DFT results

LiMnO2 (C2/m, monoclinic), at 10 gigapascals; DFT (PBEsol); largest single-site spin moment (m_max) 3.510 μ_B; vs lab value: LiMnO2 (Pmmn) at ambient pressure: ordered moment 3.69 μB (for Mn, 11 K, neutron powder diffraction)
NiBrI (R3m), +3% biaxial strain in the (0001) plane; DFT-LDA; largest single-site spin moment (m_max) 1.224 μ_B
CsCrP2Se7 (C2, monoclinic), at 0.5 gigapascals; DFT (PBE); largest single-site spin moment (m_max) 2.835 μ_B
Ti4CrAs (P4/mcc); DFT (PBE); largest single-site spin moment (m_max) 0.000 μ_B
cubic Mo4GaSe8; LAK; largest single-site spin moment (m_max) 0.251 μ_B
Ba2ScFeO5 (Imma, orthorhombic); PBE+U; largest single-site spin moment (m_max) 4.090 μ_B
Y2CoNi2P5 (Ibam, orthorhombic); DFT (PBE); largest single-site spin moment (m_max) 0.000 μ_B
Gd6Pd7Ga8Al8 (Fm-3m, cubic); PBE+U; largest single-site spin moment (m_max) 7.010 μ_B
SrV2Si2O8 (P-3, trigonal); PBE+U; largest single-site spin moment (m_max) 1.880 μ_B
KMgNiO6I (P312, trigonal); DFT (PBEsol); largest single-site spin moment (m_max) 1.514 μ_B
La3Ga5VO14 (P321, trigonal); PBE+U; largest single-site spin moment (m_max) 1.020 μ_B
O3-NaCrO2 (R-3m), at 5 GPa; DFT (PBEsol); largest single-site spin moment (m_max) 2.436 μ_B
FeTaO4 (P21/c, monoclinic); LAK (remark: not the ground state); largest single-site spin moment (m_max) 4.200 μ_B; vs lab value: FeTaO4 (P42/mnm): ordered moment 2.96 μB (for Fe, 77 K)
PbRuO3 (Pm-3m), on the lattice of BaRuO3; hybrid DFT (HSE06); largest single-site spin moment (m_max) 1.106 μ_B
Co2VP2O9 (I4cm, tetragonal); PBE+U; largest single-site spin moment (m_max) 2.750 μ_B
FeF2 (P42/mnm, tetragonal); hybrid DFT (HSE06); largest single-site spin moment (m_max) 3.722 μ_B; vs lab value: ordered moment 3.93 μB (rutile, single crystal, for Fe, high-energy nonresonant magnetic x-ray diffraction)
AgNiCrF6 (C2/c, monoclinic); PBE+U; largest single-site spin moment (m_max) 2.900 μ_B
Eu2Mn9Ru5 (I-42m, tetragonal); PBE+U; largest single-site spin moment (m_max) 6.670 μ_B
CrHf4NbN6 (P-3m1, trigonal), under uniaxial strain of +2.4% in the [0001] direction, other dimensions fixed; HSEsol; largest single-site spin moment (m_max) 2.457 μ_B
MnNiSi (Pnma); DFT (PBE); largest single-site spin moment (m_max) 2.720 μ_B
GdNi2Ga10 (Cmcm, orthorhombic); PBE+U; largest single-site spin moment (m_max) 6.930 μ_B
V3CoP4O16 (Pm, monoclinic); PBE+U; largest single-site spin moment (m_max) 2.760 μ_B
MnHfO2Br2 (Pmm2), +3.6% uniaxial strain along [010], other dimensions held; rev-vdW-DF2; largest single-site spin moment (m_max) 4.358 μ_B; ΔE vs. the undeformed cell 11.49 meV per atom; uniaxial tensile stress (negative in compression) 5.029 GPa
NaCoZr2F11 (C2/m); DFT (PBEsol); largest single-site spin moment (m_max) 2.643 μ_B